Computed values

* BiSbGeO₅ [Cm, no. 8]: r2SCAN+SOC atomic volume 14.6 Å3/atom
* RbCaSbI₆ [P312, no. 149]: SG4 atomic volume 49.0 Å3/atom
* Pb₃Sn₂Se₂Te₃ [Imm2, no. 44]: PBEsol atomic volume 30.5 Å3/atom
* Ta₂WCN₂ [Amm2, no. 38]: PET-MAD-S 1.6 (machine-learned potential) atomic volume 10.7 Å3/atom
* elpasolite Cs₂NaLuF₆: r2SCAN+SOC atomic volume 18.0 Å3/atom
* Ca₂La₄Pd₃Pt₃ [I4/mmm, no. 139]: PET-OMat-S (machine-learned potential) atomic volume 24.0 Å3/atom
* SrSe₂ [I4/mmm, no. 139]: PBEsol atomic volume 28.9 Å3/atom
* CoSn2 [Fm-3m]: SevenNet-0 (machine-learned potential) atomic volume 20.2 Å3/atom [experiment: CoSn2 (I4/mcm): volume = 18.42 Å³/atom (diffraction)]